Calculated properties

Ga3AlPAs3 (R3m); BLYP; calculated direct band gap: 0.835 eV
SrAl4O7 (C2/c), +1% uniaxial strain along [010]; r2SCAN+D4; calculated direct band gap: 4.408 eV [experiment: SrAl4O7 (C2/c): optical gap = 5.11 eV (powder, doped with 15% Dy3+, combustion synthesis, UV absorption)]
AuCN (R3m); revM06; calculated direct band gap: 6.279 eV
Li2UO4 (#139); HISS+SOC; calculated direct band gap: 4.926 eV
Cd3ZnSe2Te2 (Amm2); HISS; calculated direct band gap: 1.684 eV; hole effective mass mh* harmonically averaged over directions: 0.270 m₀
K2TlAsBr6 (#146); rev-vdW-DF2; calculated direct band gap: 1.770 eV
HfPtSi (F-43m), -1% uniaxial strain along [001]; PBE0; calculated direct band gap: 3.635 eV
MgCdSSe (#156), under biaxial strain of +1% in the (0001) plane; M05-2X; calculated direct band gap: 4.504 eV
Lu2CrO6 (#121), strained +3% in shear between [110] and [001]; AM05; calculated direct band gap: 2.448 eV
Pd2Cl5F3 (#8), under biaxial strain of -1.2% in the (001) plane; DFT-PBEsol (remark: doubtful: the gap is so narrow that the bands may be crossed or inverted); calculated direct band gap: 0.123 eV
BN (F-43m), +3.6% uniaxial strain along [111], other dimensions held; DFT (LDA); calculated direct band gap: 7.773 eV [experiment: BN (hexagonal (layered), P63/mmc): smallest direct gap = 6.42 eV (film, 300 K, photocurrent excitation spectroscopy)]
hexagonal diamond Si (P63/mmc), -0.75% biaxial strain in the (0001) plane; hybrid DFT (HSE06); calculated direct band gap: 1.862 eV [experiment: unstrained Si (Fd-3m): smallest direct gap = 3.4 eV (298 K, at Γ)]
Mg2Cd3ZnS6 (#115); DD-r2SCANH; calculated direct band gap: 3.621 eV
AgAlO2 (#122); DD-r2SCANH; calculated direct band gap: 3.410 eV
chalcopyrite BeSiAs2; GW (G0W0 from r2SCAN); calculated direct band gap: 1.657 eV
SrSnSeO6 (#149), lattice parameters set to SrSnTeO6 values; hybrid DFT (HSE06); calculated direct band gap: 3.795 eV
GaBP2 (P3m1); r2SCAN+D3(BJ); calculated direct band gap: 1.329 eV
GaTaSe4 (P2/c), on the lattice of InTaSe4; hybrid DFT (HSE06); calculated direct band gap: 1.154 eV
CsCuC2 (P42/mmc); hybrid DFT (HSE06); calculated direct band gap: 2.963 eV
MgLaNO (#123); hybrid DFT (HSE06); calculated direct band gap: 1.644 eV
tetragonal SrC2 (#139), under biaxial strain of +1.2% in the (110) plane; PBEsol0; calculated direct band gap: 4.442 eV
BSi2P (#122), at 8 GPa; M06-SX; calculated direct band gap: 0.777 eV
B3As2Sb (#119), under biaxial strain of -2% in the (001) plane; evGW0@r2SCAN; calculated direct band gap: 1.719 eV
ZnSnCl6 (R-3); hybrid DFT (HSE06); calculated direct band gap: 3.145 eV; hole effective mass mh* harmonically averaged over directions: 1.115 m₀